When unstrained MgGeO3 (Pbca) is measured, the optical gap is 5.68 eV (polycrystal, 295 K, diffuse reflectance). Calculations on MgGeO3 (R-3) (on the lattice of MgSiO3) with DFT (PBE) yield a calculated smallest direct gap of 4.886 eV. Experimentally, unstrained Cr2O4Zn (cubic spinel, Fd-3m) has a highest zone-centre phonon of 688 cm⁻¹ (single crystal, 300 K, Raman scattering). Calculations on cubic Cr2O4Zn (Fd-3m) ((001) biaxial strain, ε = +1.2%) with rigid-ion Morse (force field) (remark: not the ground state; without LO-TO splitting) yield a highest zone-center phonon of 833 cm⁻¹. Calculations on a sheet of MoSSe with DFT (PBEsol) (remark: doubtful) yield an electron affinity of 4.3 eV. With MACE-MPA-0 (machine-learned potential), we obtain for trigonal AlBiInP (P3m1) (remark: without LO-TO splitting) a highest zone-center phonon of 347 cm⁻¹. With PET-OMat-S (machine-learned potential), we obtain for tetragonal GaNaSe2 (I-42d) a lowest optical phonon at the zone centre (negative if imaginary) of 51.63 cm⁻¹. With DFT (PBEsol), we obtain for tetragonal Cr2GdGe2 (I4/mmm) a density of 8.247 g/cm³, a mean distance to the nearest neighbour of 2.542 Å, a lattice constant a of 3.858 Å, a lattice constant c of 11.00 Å and a mean distance from the Cr site to its 4 nearest neighbours of 2.424 Å. Calculations on BaPbTi2O6 (Amm2) with PBEsol+U yield an electron effective mass of 0.80 electron masses. With DFT (PBE), we obtain for trigonal C3Si2Sn (P3m1) a calculated smallest direct gap of 1.613 eV. Calculations on rhombohedral CdMgO6Sn2 (R3) with DFT (PBEsol) (remark: doubtful: it includes the strain energy of another functional's geometry) yield a formation energy of -1.8 eV per atom. As measured, InAs (F-43m) has a shear modulus of 28 GPa and a Young's modulus of 74 GPa. With vdW-DF-C09, we obtain for wurtzite InAs (P63mc) (remark: doubtful) a shear modulus (Hill average) of 20.40 GPa, a Young's modulus (Hill average) of 54.46 GPa, an elastic constant C11 of 82.23 GPa, an elastic constant C12 of 49.84 GPa, an elastic constant C13 of 31.19 GPa and an elastic constant C33 of 105.9 GPa. Calculations on K5SrCaP3 (I-4m2) with DFT (PBE) yield a formation energy of -0.5 eV per atom. Calculations on monoclinic CuFeO7Ta2 (C2) with DFT (PBEsol) yield a largest spin moment on one atom of 3.833 μB. Calculations on hexagonal InMnO3 (P63/mmc) (AFM, alternating (0001) planes) with HSE03 yield a magnetic moment of 0.0 μB per atom. Calculations on tetragonal As2Cu3Pt (P-4m2) with MACE-MPA-0 (machine-learned potential) yield a shear modulus (Hill average) of 10.13 GPa, a Young's modulus (Hill average) of 29.52 GPa, an elastic constant C11 of 138.2 GPa, an elastic constant C12 of 88.53 GPa, an elastic constant C13 of 98.32 GPa and an elastic constant C33 of 174.3 GPa. With DFT (PBE), we obtain for rhombohedral C3NTi4 (R-3m) a density of states within about 0.2 eV of the Fermi level of 0.207 states/eV per atom. With rev-vdW-DF2, we obtain for TiNb (Pm-3m) a density of states within about 0.4 eV of the Fermi level of 1.743 states/eV per atom. As measured, unstrained BO3V (R-3c) has a volume of 8.64 Å³/atom (diffraction). With DFT (PBEsol), we obtain for calcite-type BO3V ((0001) biaxial strain, ε = -1%) a volume of 9 Å³ per atom. With DFT (PBEsol), we obtain for half-Heusler DyNiSb a lowest optical phonon at the zone centre (negative if imaginary) of 156.7 cm⁻¹. With DFT (PBEsol), we obtain for orthorhombic BaO6SrTi2 (Amm2) (+0.5% strain applied along the [100] axis) a volume of 12 Å³ per atom. With RPBE, we obtain for tetragonal Fe2Mn2Ni5Pt (P4mm) (ε = +1% along [001], all other strain components zero) a magnetic moment of 1.6 μB per atom. Calculations on cubic NiSiV (F-43m) with DFT-LDA yield a density of 5.882 g/cm³, a mean distance to the nearest neighbour of 2.329 Å, a lattice constant a of 5.378 Å and a mean distance from the V site to its 4 nearest neighbours of 2.329 Å. Calculations on monoclinic CGe2Si2Sn (Cm) ((001) biaxial strain, ε = -1.2%) with r2SCAN meta-GGA (remark: doubtful) yield a density of states within about 0.2 eV of the Fermi level of 0.142 states/eV per atom. Calculations on GeBi2Sb2Te7 (P-3m1) with rev-vdW-DF2 (remark: doubtful: the gap is so narrow that the bands may be inverted) yield an electron effective mass of 0.10 electron masses. Calculations on monoclinic BiFeO6Sc2 (Cm) with DFT (PBEsol) yield a volume of 17 Å³ per atom.